First-principles data

Task: estimate the r²SCAN+rVV10 result for Zn3AuSr4 (Pmm2).
Answer: calculated band gap 0.00 eV

Q: What does HSE give for BiAlKH (P3m1)?
A: The calculated band gap is 1.32 eV.

Task: estimate the LAK result for NbAlSr2O6 (Fm-3m) (+3% biaxial strain in the (001) plane).
Answer: calculated band gap 3.52 eV

Q: What does GGA-PBEsol give for Ag2Ni7 (P-62m) (on the lattice of Ni7Cu2)?
A: The calculated band gap is 0.00 eV.

Q: What does GGA-PBEsol give for Ca2Al3Ga5 (Pm)?
A: The calculated band gap is 0.00 eV.

Task: estimate the HSE result for MoMg3N4 (Pmn21) (+1.5% biaxial strain in the (010) plane).
Answer: calculated band gap 4.27 eV

In experiments on C22F14 (P21/c), the optical gap is 1.78 eV (film, spectroscopic ellipsometry).
Q: What does rVV10 give for C22F14 (P21/c)?
A: The calculated band gap is 0.39 eV.

Task: estimate the PBEsol+DMFT result for Al4Ni2CuMn (P4/mmm).
Answer: calculated band gap 0.00 eV

Task: estimate the HSE result for ZnHgMg3Se5 (R3m).
Answer: calculated band gap 1.61 eV

Task: estimate the PBEsol+DMFT result for VCs2I5Br (I4mm).
Answer: calculated band gap 0.00 eV

Q: What does HSE06+D3 give for C16H4Cl4N4 (P-1) (at 1 GPa)?
A: The calculated band gap is 2.31 eV.

Q: What does r²SCAN give for Bi3AlNi12 (P4/mmm)?
A: The calculated band gap is 0.00 eV.

Q: What does r²SCAN give for Zn2Mo (Cmcm)?
A: The calculated band gap is 0.00 eV.

Q: What does sX-LDA give for Ga4NP3 (P3m1) (at 3 GPa)?
A: The calculated band gap is 0.00 eV.

Q: What does HSE06+D3(BJ) give for C16H10ZnN4O2 (P-1)?
A: The calculated band gap is 3.46 eV.

Q: What does r²SCAN+SOC give for Y4SeTe5 (C2/m)?
A: The calculated band gap is 0.00 eV.

Q: What does HSE give for PtMo3B4 (Pmmm) (+1.5% uniaxial strain along [100])?
A: The calculated band gap is 0.00 eV.

Q: What does HSE give for Bi2Ti3Sb (Cmcm) (on the lattice of Hf3Bi2Sb)?
A: The calculated band gap is 0.00 eV.

Q: What does MN12-SX give for RuY (Pm-3m) (-2.25% uniaxial strain along [111])?
A: The calculated band gap is 0.00 eV.

Q: What does DFT-LDA give for SnAuAg (F-43m)?
A: The calculated band gap is 0.00 eV.

Q: What does GGA-PBEsol give for AlMgCuSe3 (Cm)?
A: The calculated band gap is 0.69 eV.

Task: estimate the PBEsol+DMFT result for TiAl2MnO6 (R3) (remark: not the ground state).
Answer: calculated band gap 3.48 eV

Task: estimate the SCAN+rVV10 result for Mo2ZrO8 (P-3m1) (at 3 GPa).
Answer: calculated band gap 3.47 eV

Q: What does r²SCAN+D3(BJ) give for XeBr4 (I4/m) (at 4 GPa)?
A: The calculated band gap is 0.33 eV.

Task: estimate the HSE06+D3(BJ) result for PtSnTi2S8 (P2/m).
Answer: calculated band gap 0.55 eV

Task: estimate the HSE result for Ti3MoC3N (R3m).
Answer: calculated band gap 0.00 eV

Q: What does r²SCAN+D3(BJ) give for PtVSe3Te (Cm) (+1% biaxial strain in the (100) plane)?
A: The calculated band gap is 0.00 eV.

Q: What does HSE give for IrTa2O6 (P-3m1)?
A: The calculated band gap is 0.00 eV.

Task: estimate the HSE result for Sr2Pd3MgBi4 (P-4m2).
Answer: calculated band gap 0.00 eV

Task: estimate the MVS result for RhLiZnGa (Pm) (+1.5% uniaxial strain along [001]).
Answer: calculated band gap 0.00 eV

Task: estimate the rev-vdW-DF2 result for Zr5Se8Te2 (P3m1) (-2% biaxial strain in the (0001) plane).
Answer: calculated band gap 0.00 eV

Q: What does PBEsol+D3 give for AlGa3P2As2 (Fmm2) (+1.5% biaxial strain in the (100) plane, other dimensions held)?
A: The calculated band gap is 1.06 eV.